{"compound": "CuMg30AlO32", "space_group": "#123", "system": "neutral vacant oxygen site (Va_O)", "method": "DFT-r2SCAN", "change in net magnetic moment per vacancy [Bohr magnetons]": 0.00}
{"compound": "InOsO4(10-1) surface", "space_group": "#14", "method": "DFT-r2SCAN", "surface energy σ [J/m²]": 1.4}
{"compound": "LiSmS2(0001) surface", "space_group": "#166", "method": "DFT-r2SCAN", "remark": "4f levels left out", "ionization potential (IP) [eV]": 5.1}
{"compound": "Lu2Mo3O12", "space_group": "#60", "method": "PBE0", "calculated lowest direct bandgap [eV]": 6.43, "calculated SOC-corrected band gap [eV]": 6.38, "crystallographic density Dx [g/cm^3]": 4.00, "energy relative to competing phases [meV/atom]": -55}
{"compound": "D88 Ti5Si3", "method": "DFT-r2SCAN", "Wulff shape elongation": 1, "flatness of the Wulff construction": 1.15, "Wulff area fraction of the main facet family [%]": 33, "weighted surface energy of the Wulff shape [J/m²]": 2.266, "E_f of a 5 nm nanoparticle [eV atom⁻¹]": -0.533, "Wulff shape sphericity Ψ": 0.97}
{"compound": "MgHf15Si16", "space_group": "#8", "method": "DFT-r2SCAN", "G [GPa]": 93, "E [GPa]": 232}
{"compound": "Bi3(TeO6)(BO3)", "space_group": "P63", "method": "DFT-HSE06", "calculated lowest direct bandgap [eV]": 4.14}
{"compound": "Sc2CO", "space_group": "#166", "method": "r2SCAN+rVV10", "crystallographic density Dx [g/cm^3]": 4.12, "energy relative to competing phases [meV/atom]": 22, "E_coh [eV atom⁻¹]": 6.92, "total DOS at the Fermi energy [per eV per atom]": 0.03}
{"compound": "V5Ge", "space_group": "P42/mmc", "method": "DFT-r2SCAN", "remark": "the magnetic order is undecided", "largest atom-resolved magnetic moment [Bohr magnetons]": 0.10, "volume magnetization μ0M [T]": 0.04, "modulus of the electron spin polarization P(EF) [%]": 1, "ferromagnetic stabilization energy relative to the lowest competing magnetic order [meV per magnetic atom]": 0.0}
{"compound": "Ca2Ge3O8(021) surface", "space_group": "#12", "method": "DFT-r2SCAN", "surface energy σ [J/m²]": 1.0}
{"compound": "Y5Ge4", "space_group": "Pnma", "method": "DFT-PBEsol", "average volume per atom [Å^3/atom]": 23, "experimental value": "volume = 24.04 Å³/atom (298 K, diffraction)"}
{"compound": "LaNi2P2(001) surface", "space_group": "#139", "system": "spin-paired calculation", "method": "DFT-PBEsol", "surface energy σ [J/m²]": 1.4}
{"compound": "Ca2CdSb2", "space_group": "#62", "method": "r2SCAN+rVV10", "heat of formation [eV atom⁻¹]": -1.0}
{"compound": "ScHf5N4", "space_group": "#12", "method": "DFT-r2SCAN", "heat of formation [eV atom⁻¹]": -1.6}
{"compound": "C40 NbSi2(10-12) surface", "method": "DFT (LDA)", "surface energy σ [J/m²]": 2.5}
{"compound": "Cu2InBSe4(001) surface", "space_group": "#121", "method": "DFT-r2SCAN", "remark": "may be polar", "surface energy σ [J/m²]": 1.1}
{"compound": "TaSe3(100) surface", "space_group": "#11", "method": "r2SCAN+rVV10", "workfunction [eV]": 5.6}
{"compound": "Ra12CaAu7(10-11) surface", "space_group": "#148", "method": "DFT-r2SCAN", "surface energy σ [J/m²]": 0.3}
{"compound": "Gd3InN", "space_group": "#221", "method": "r2SCAN+rVV10", "largest atom-resolved magnetic moment [Bohr magnetons]": 7.01, "volume magnetization μ0M [T]": 2.23, "modulus of the electron spin polarization P(EF) [%]": 52, "ferromagnetic stabilization energy relative to the lowest competing magnetic order [meV per magnetic atom]": 14}
{"compound": "YTa3N6", "space_group": "#206", "method": "DFT-PBEsol", "bulk modulus K [GPa]": 228}
{"compound": "Ba3Nb4O12", "space_group": "#229", "method": "DFT-HSE06", "net magnetic moment μ [Bohr magnetons per atom]": 0.0}
{"compound": "Fe4RhAl2", "space_group": "#166", "method": "DFT-r2SCAN", "net magnetic moment μ [Bohr magnetons per atom]": 0.0}
{"compound": "Ag2CdSiO4", "space_group": "P1", "system": "no spin", "method": "DFT-r2SCAN", "calculated lowest direct bandgap [eV]": 0.87}
{"compound": "CaAl2Ge2", "space_group": "I4/mmm", "system": "(103) surface", "method": "DFT-r2SCAN", "surface energy σ [J/m²]": 0.5}
{"compound": "HfMoN2(011) surface", "space_group": "#62", "method": "DFT-r2SCAN", "surface energy σ [J/m²]": 2.2}
{"compound": "YNi2Ge3", "space_group": "#139", "system": "compare: mixture", "method": "DFT (LDA)", "volume V calculated within the local density approximation (LDA) [Å^3/atom]": 15.62, "E_form calculated within the LDA [eV atom⁻¹]": -0.667}
{"compound": "In16Nb15MoO48", "space_group": "#1", "method": "r2SCAN+rVV10", "remark": "the magnetic order is undecided", "largest atom-resolved magnetic moment [Bohr magnetons]": 0.45, "volume magnetization μ0M [T]": 0.01, "ferromagnetic stabilization energy relative to the lowest competing magnetic order [meV per magnetic atom]": 0.0}
{"compound": "tetragonal CsPb2Cl5", "space_group": "I4/mcm", "system": "(111) surface", "method": "r2SCAN+rVV10", "surface energy σ [J/m²]": 0.3}
{"compound": "Al35WN36", "space_group": "#8", "method": "DFT-r2SCAN", "largest atom-resolved magnetic moment [Bohr magnetons]": 0.98, "volume magnetization μ0M [T]": 0.00, "ferromagnetic stabilization energy relative to the lowest competing magnetic order [meV per magnetic atom]": -1}
{"compound": "GdCuZn2", "space_group": "Pnma", "method": "r2SCAN+rVV10", "net magnetic moment μ [Bohr magnetons per atom]": 1.9}
{"compound": "Nb2CuAl3", "space_group": "#166", "method": "r2SCAN, from the elastic constants", "polycrystalline longitudinal sound velocity [km s⁻¹]": 7.39, "shear-wave speed in the polycrystal [km s⁻¹]": 4.57, "θD from the elastic constants Cij [K]": 607}
{"compound": "NaTl", "space_group": "Fd-3m", "method": "DFT-r2SCAN", "net magnetic moment μ [Bohr magnetons per atom]": 0.0}